First-principles data

GGA-PBE predicts that InCu₄Ag [No. 187] has a density of states within about 0.2 eV of the Fermi level of 0.313 states/eV per atom.
r²SCAN gives mercurous tungstate [No. 139] (at the lattice parameters of Hg₂CrO₄) a density of states within about 0.2 eV of the Fermi level of 0.316 states/eV per atom.
LDA (VWN) gives Al₆NbTi [No. 65] (uniaxial [100] strain of -0.5%) a density of states within about 0.2 eV of the Fermi level of 0.321 states/eV per atom.
GGA-PBEsol predicts that CoSc₃C₄ [No. 71] ([100] axis strained by -3%, remaining dimensions unchanged) has a density of states within about 0.2 eV of the Fermi level of 0.384 states/eV per atom, an energy relative to the unstrained cell of 10.19 meV/atom and a uniaxial stress, positive in tension of -10.05 GPa.
GGA-PBE gives Heusler LuCu2In [Fm-3m] a density of states within about 0.2 eV of the Fermi level of 0.351 states/eV per atom, a mean Fermi velocity of 7.175 10⁵ m/s, a Drude plasma energy (mean over directions) of 5.188 eV and a resistivity times mean free path, ρλ (mean over directions) of 13.81 10⁻¹⁶ Ω m².
r²SCAN gives MgCuPCl [R3m] a density of states within about 0.2 eV of the Fermi level of 0.252 states/eV per atom and a mean Fermi velocity of 6.447 10⁵ m/s.
DFT-LDA gives TaRuCo2 [P4/mmm] (+4.5% shear strain between [001] and [110]) a density of states within about 0.2 eV of the Fermi level of 0.980 states/eV per atom, a mean Fermi velocity of 3.400 10⁵ m/s, an energy relative to the unstrained cell of 15.48 meV/atom and a shear stress of 8.957 GPa.
LAK gives PtRhO₄ [No. 65] a density of states within about 0.2 eV of the Fermi level of 0.582 states/eV per atom.
GGA-PBEsol predicts that Nb3VB4 [Pm] has a density of states within about 0.2 eV of the Fermi level of 0.251 states/eV per atom.
revPBE predicts that Heusler SnFeRu₂ has a density of states within about 0.2 eV of the Fermi level of 0.526 states/eV per atom, a mean Fermi velocity of 3.846 10⁵ m/s, a spin polarisation near the Fermi level of 63.56 % and a largest spin moment on one atom of 3.170 μB. In experiments on SnFeRu2 (Fm-3m), the ordered moment is 3.16 μB (for Fe, 15 K, neutron powder diffraction).
LDA (VWN) predicts that Sn₂MoTe₆ [No. 12] has a density of states within about 0.2 eV of the Fermi level of 0.625 states/eV per atom.
GGA-PBEsol predicts that CuPt₃ [No. 187] has a density of states within about 0.2 eV of the Fermi level of 1.109 states/eV per atom, a mean Fermi velocity of 4.318 10⁵ m/s, a Drude plasma energy (mean over directions) of 7.338 eV, a Drude plasma energy (in the basal plane) of 8.103 eV, a Drude plasma energy (along c) of 5.500 eV and a resistivity times mean free path, ρλ (mean over directions) of 5.592 10⁻¹⁶ Ω m².
PW91 gives AlIn₂Lu [No. 123] (remark: doubtful: the k-mesh, or the interpolation on it, may be too coarse) a density of states within about 0.2 eV of the Fermi level of 0.457 states/eV per atom and a mean Fermi velocity of 6.579 10⁵ m/s.
GGA-PBE predicts that SnPt [No. 194] (at the lattice parameters of AuSn) has a density of states within about 0.2 eV of the Fermi level of 0.432 states/eV per atom and a mean Fermi velocity of 8.730 10⁵ m/s.
DFT-LDA predicts that BiSc₆Sb [No. 187] has a density of states within about 0.2 eV of the Fermi level of 1.436 states/eV per atom.
GGA-PBE gives PtSiCSn [No. 156] (under 6 GPa pressure) a density of states within about 0.2 eV of the Fermi level of 0.329 states/eV per atom.